Computed values

crystal	symmetry	system	functional	remark	result	measured
cubic ZnS	-	-	vdW-DF3-opt2	-	longitudinal sound velocity 5.37 km s⁻¹; S-wave velocity V<sub>S</sub> 2.85 km s⁻¹; Debye temperature θ<sub>D</sub> 346 K	longitudinal speed of sound = 5.398 km/s (295 K, Voigt-Reuss-Hill average of measured elastic constants), transverse speed of sound = 2.78 km/s (from the shear modulus and density), Debye temperature = 315 K (zincblende)
TiRh	P4/mmm	-	B3LYP	in its own antiferromagnetic order	total magnetic moment per atom 0.00 μ_B/atom	-
WOCl<sub>4</sub>	I4	-	r2SCANh	-	maximum phonon frequency at Γ with the non-analytical term correction 951 cm⁻¹	-
Ta<sub>4</sub>AlC<sub>3</sub>	P6<sub>3</sub>/mmc	-	r2SCAN+D4	-	bulk elastic modulus 254 GPa	bulk modulus = 260 GPa
Na<sub>2</sub>SrGeS<sub>4</sub>	R3c	-	optB86b-vdW	-	enthalpy of formation -1.27 eV per atom	-
rhombohedral Ni<sub>3</sub>S<sub>2</sub>	-	-	HSEsol	-	unit-cell edge length a 5.613 Å; c 6.944 Å	a = 5.747, c = 7.135 Å (diffraction)
tetragonal FeTe	P4/nmm	-	revTPSS	-	volume per atom 21.2 Å3/atom	FeTe (P63/mmc): volume = 17.67 Å³/atom (diffraction)
α-BeH<sub>2</sub>	-	-	LAK, Reuss's bound, as under hydrostatic pressure	-	bulk elastic modulus 24 GPa	-
chalcopyrite AgAlS<sub>2</sub>	-	-	LAK	-	volume per atom 22.1 Å3/atom	volume = 20.80 Å³/atom (diffraction)
RbSc(SeO3)2	P63mc	-	rev-vdW-DF2	-	unit-cell edge length a 5.659 Å; c 11.935 Å	a = 5.593, c = 12.233 Å (298 K, diffraction)
AsI<sub>3</sub>	R-3	-	PBE	it relaxed far from the starting structure	volume per atom 44.1 Å3/atom	volume = 40.19 Å³/atom (diffraction)
U3Si	I4/mcm	-	r2SCANh	-	volume per atom 19.4 Å3/atom	volume = 19.77 Å³/atom (diffraction)
brownmillerite Ca<sub>2</sub>Fe<sub>2</sub>O<sub>5</sub>	-	-	HSE06	in its own antiferromagnetic order	total magnetic moment per atom 0.00 μ_B/atom	-
CsYCdSe<sub>3</sub>	Cmcm	geometry: r2SCAN-rVV10	G0W0 from r2SCAN	-	calculated E<sub>gap</sub> 3.78 eV	optical gap = 2.54 eV (for light along the 11.1 Å axis, at an unstated temperature, by optical absorption, on a single crystal)
rocksalt RbI	-	geometry: r2SCAN-rVV10	r2SCAN with spin-orbit coupling, by independent particles and with the shift to HSE06's gap, where absorption reaches 1 per μm	-	calculated optical bandgap (E<sub>g</sub>^opt) 4.64 eV	band gap = 6.1 eV (rocksalt)
α-Sr3(PO4)2	R-3m	-	r2SCAN+D3	-	enthalpy of formation -3.22 eV per atom	formation enthalpy = -985.4 kcal/mol, or -3.287 eV/atom (298 K)